Computed values

Ba2MnGa2O6 [R-3m]; DFT (LDA); maximum site-projected spin moment 2.749 μ_B; magnetocrystalline anisotropy per atom (positive favours an easy axis over an easy plane) 0.005 meV per atom; K_MCA (> 0 for an easy axis) 0.053 MJ/m³; M_orb for the most magnetic atomic species -0.010 μ_B
UNCl [P4/nmm], under uniaxial strain of +3% in the [001] direction, other dimensions fixed; HISS; maximum site-projected spin moment 1.595 μ_B
C12H12Br2Cl2CuN2 [P-1]; MVS; maximum site-projected spin moment 0.501 μ_B
LaFeO3 [Imma]; hybrid DFT (HSE06); maximum site-projected spin moment 4.188 μ_B; vs measured: LaFeO3 (orthorhombic perovskite, Pnma): ordered moment 4.6 μB (for Fe)
LaCrCl2F4 [I4/mmm]; PBEsol+SOC; maximum site-projected spin moment 2.782 μ_B; max. abs. orbital moment on a single atom 0.044 μ_B
Mn3WO6 [R-3]; DFT (r2SCAN) (remark: not the ground state); maximum site-projected spin moment 4.492 μ_B; median optical transition energy E_med 5.206 eV; vs measured: Mn3WO6 (Ni3TeO6-type, R3): ordered moment 4.4 μB (for Mn, 5 K, neutron powder diffraction)
Ca2MnI6 [P-31m]; DFT (LDA); maximum site-projected spin moment 4.176 μ_B; magnetocrystalline anisotropy per atom (positive favours an easy axis over an easy plane) -0.010 meV per atom; K_MCA (> 0 for an easy axis) -0.044 MJ/m³; M_orb for the most magnetic atomic species 0.041 μ_B
VMoS2Se2 [R3m], -2.4% (0001) biaxial strain, out-of-plane dimension fixed; HSE06+D3(BJ); maximum site-projected spin moment 1.140 μ_B
Sb4MnSe8 [R-3m], using the Ti4MnSe8 cell parameters; hybrid DFT (HSE06); maximum site-projected spin moment 4.019 μ_B
CaFeBi2O6 [R3]; CAM-B3LYP; maximum site-projected spin moment 1.941 μ_B
Cr2AuSe4 [Fd-3m], uudd state; hybrid DFT (HSE06); maximum site-projected spin moment 2.867 μ_B; energy relative to the ferromagnetically initialized state 101.1 meV per Cr atom
NaRuO3 [R-3c]; AM05 (remark: not the ground state; doubtful); maximum site-projected spin moment 0.319 μ_B